DFT results

orthorhombic Sn4V3Ta (Amm2) by r²SCAN => density of states within about 0.4 eV of the Fermi energy 0.745 states/eV per atom, largest normal-mode wavenumber at the simulation cell's Brillouin-zone center 268.6 cm⁻¹, ΔE_mix vs. I4/mmm VSn and I4/mmm TaSn 23.06 meV/atom
orthorhombic ZnRh2Co (Cmmm), in the IrRh2Zn lattice by HSE06 => calculated E_g 0.0 eV
Hf2AlSi2 (Immm) by PET-MAD-S 1.6 (machine-learned potential) => atomic volume 16 Å³/atom
monoclinic SbSO3F (P2_1/m) by SevenNet-l3i5 (machine-learned potential) (remark: without LO-TO splitting) => highest optical phonon frequency at Γ 946 cm⁻¹
CdY2Ag (P4/mmm), -1.2% biaxial strain in the (001) plane by PBEsol => calculated E_g 0.0 eV
orthorhombic AlGa3Sb4 (Amm2), +2.4% [001] uniaxial strain, lateral dimensions fixed by LDA => lowest zone-centre optic mode frequency (negative when imaginary) 41.63 cm⁻¹
tetragonal Ga2Ni2Sc (I4/mmm) by PBEsol => mass density 6.844 g/cm³, average nearest-neighbor distance ⟨d_NN⟩ 2.449 Å, lattice parameter a 3.742 Å, unit-cell parameter c 10.46 Å, avg. NN distance at the Ga site (5 neighbors) 2.355 Å
cubic tungsten triselenide (Im-3) by optB88-vdW (remark: doubtful: it includes the strain energy of another functional's geometry) => E_f -0.2 eV atom⁻¹
chalcopyrite silver aluminum diselenide, pressure: 2 GPa by r²SCAN => atomic volume 24 Å³/atom [experimental value: AgAlSe2 (I-42d) at ambient pressure: volume 23.83 Å³/atom (diffraction)]
tetragonal TlCs2Cl5 (I4mm) by r²SCAN => static dielectric constant 7
β-indium(II) selenide, under uniaxial strain of -0.5% in the [11-20] direction by LDA => E_strain 0.136 meV/atom, σ (uniaxial, tension positive) -0.307 GPa
monoclinic Au3K2CsBr6 (C2/m) by HSE06 => calculated lowest direct band-gap energy E_dir 4.516 eV
orthorhombic Ta5Sc (Cmmm) by PET-MAD-S 1.6 (machine-learned potential) => lowest zone-centre optic mode frequency (negative when imaginary) 63.94 cm⁻¹
monoclinic In4NSb2As (Cm) by r²SCAN => atomic volume 28 Å³/atom
monoclinic magnesium metavanadate (C2/m), under uniaxial strain of -1.2% in the [100] direction by GW (G0W0@HSE06) (remark: doubtful: a label or description may not fit the structure that was computed) => calculated lowest direct band-gap energy E_dir 5.408 eV
orthorhombic Zn4SSe2Te (Pmm2) by HISS => atomic volume 23 Å³/atom